DFT (r2SCAN) run on indium gallium aluminum phosphide (InGaAl5P7) [R3m, #160] finished: atomic volume = 21.2 Å³ per atom
r2SCAN+D3(BJ)-ATM run on barium copper cadmium telluride (Ba2Cu2Cd2Te5) [C2/m, #12] finished: atomic volume = 31.1 Å³ per atom
PET-OMAD-S (machine-learned potential) run on Au2ZnGeS4 [Pmn21] finished: atomic volume = 20.7 Å³ per atom
PET-OMAD-S (machine-learned potential) run on La2Zr2O7 [Fd-3m], at 6 GPa finished: atomic volume = 13.9 Å³ per atom [lab value: La2Zr2O7 (Fd-3m) at ambient pressure: volume = 14.35 Å³/atom (diffraction)]
r2SCAN+D3(BJ) run on C8H8BrNS2 [P2_1, #4] finished: atomic volume = 12.0 Å³ per atom
hybrid DFT (HSE06) run on intermetallic ZnPtSn [F-43m, #216] finished: atomic volume = 19.6 Å³ per atom
MACE-MPA-0 (machine-learned potential) run on CsAl5S8 [C2/m] finished: atomic volume = 19.9 Å³ per atom
DFT (LDA) run on barium magnesium copper arsenide (Ba3Mg2Cu2As4) [P-3m1, #164] finished: atomic volume = 24.5 Å³ per atom
DFT (r2SCAN) run on calcium palladium ruthenium germanide (CaPdRuGe2) [I-4m2, #119] finished: atomic volume = 18.2 Å³ per atom
DFT (r2SCAN) run on CoPt4Fe3 [I4/mmm] (remark: not the ground state) finished: atomic volume = 13.8 Å³ per atom
PET-OMAD-S (machine-learned potential) run on Sr2Ge3Se8 [C2/m, #12], at 2 GPa finished: atomic volume = 25.1 Å³ per atom
mBEEF run on titanium hafnium vanadium nitride (Ti2HfVN4) [R3m, #160], (0001) plane strained biaxially by -1.5% finished: atomic volume = 9.6 Å³ per atom